Computed values

According to DFT-r2SCAN, GaIn3S3Te in Pm (biaxial ε∥ = +1%, (001) plane) has an a-axis lattice constant of 4.946 angstrom, a unit-cell edge length b of 4.043 angstrom, a length of lattice vector c of 10.65 angstrom, a crystal density of 4.977 g cm⁻³, a mean nearest-neighbour (NN) spacing of 2.514 angstrom and a shortest Ga–X distance (X in the first shell) of 2.326 angstrom.
At the DFT-HSE06 level, Be2Cd3HgTe6 in P3m1 shows a calculated lowest direct bandgap of 1.315 eV.
At the PBEsol on HSE06 bands + spin-orbit coupling level, w-boron nitride (+2.4% strain applied along the [11-20] axis) shows an electron mobility averaged over all directions at 300 K of 2190 cm2/V·s, an electron mobility parallel to the applied stress at 300 K of 1873 cm2/V·s, an electron mobility μe at 300 K averaged over directions normal to the stress axis of 2349 cm2/V·s, an orientation-averaged mobility of holes at 300 K of 720.8 cm2/V·s, a hole mobility parallel to the applied stress at 300 K of 492.3 cm2/V·s and a mean hole mobility transverse to the applied stress at 300 K of 835.0 cm2/V·s. In experiments on BN (cubic, F-43m), the hole mobility is 500 cm²/(V s) (300 K, p-type, acceptor concentration 5e18 cm-3). In experiments on BN (zincblende, F-43m), the electron mobility is 200 cm²/(V s) (n-type, highest achieved, donor density 6e16 cm-3).
According to BLYP, Ag6CuIn4Ni in Cm (remark: doubtful: it includes the strain energy of another functional's geometry) has an E_f of 0.16 eV per atom.
According to HSE06+D3(BJ), 2H-tantalum disulfide (+3% strain applied along the [11-20] axis) has a calculated E_gap of 0.00 eV.
According to DFT-HSE06, ScInN2 in R-3m (at 6 GPa) has a calculated lowest direct bandgap of 3.913 eV.
According to DFT-r2SCAN, Cl5CsMgRb2 in Immm has a calculated E_gap of 5.35 eV.
At the r2SCAN+D3(BJ) level, CdPS2Se in C2/m shows a wavenumber of the lowest-lying optical phonon at the Brillouin zone centre (negative if imaginary) of 26.13 1/cm.
At the DFT-r2SCAN level, InNZr2 in P63/mmc (biaxial ε∥ = +1%, (11-20) plane) shows an a-axis lattice constant of 3.311 angstrom, a length of lattice vector c of 15.05 angstrom, a crystal density of 7.295 g cm⁻³, a mean nearest-neighbour (NN) spacing of 2.493 angstrom, a shortest Zr–X distance (X in the first shell) of 2.275 angstrom and a d_max from Zr to its first coordination shell of 2.294 angstrom. In the lab, unstrained InNZr2 (MAX phase, P63/mmc) shows a = 3.27, c = 14.83 Å. In the lab, unstrained InNZr2 (P63/mmc) shows a density of 7.53 g/cm³ (theoretical density from lattice parameters).
According to LDA (VWN), NiPdSn4 in P4/mmm (under 4 GPa pressure) has a calculated E_gap of 0.00 eV.
According to MACE-MPA-0 (machine-learned potential), AlCTi2 in R3m has a max. Γ phonon freq. (computed cell) of 637.0 1/cm.
According to rVV10, IrSe4Sn in P-1 has an average volume per atom of 24.4 A^3/atom.
According to MS0, GaRuTi in P-62m has an E_f of -0.67 eV per atom.
At the DFT-PBEsol level, Al5AsInSb5 in P3m1 (biaxial ε∥ = +1.5%, (11-20) plane) shows an energy relative to the unstrained structure of 4.370 meV atom⁻¹ and a mean in-plane stress σ∥ (positive = tensile) of 1.591 GPa.
At the PBEsol+SOC level, Ge2SiSn in Pmc21 shows an average volume per atom of 24.8 A^3/atom.
According to Tersoff (force field), beryllium oxide (BeO) in P42/mnm (biaxial ε∥ = +1.5%, (110) plane) has an average volume per atom of 8.1 A^3/atom. Experimentally, unstrained BeO (P42/mnm) has a volume of 6.97 Å³/atom (diffraction).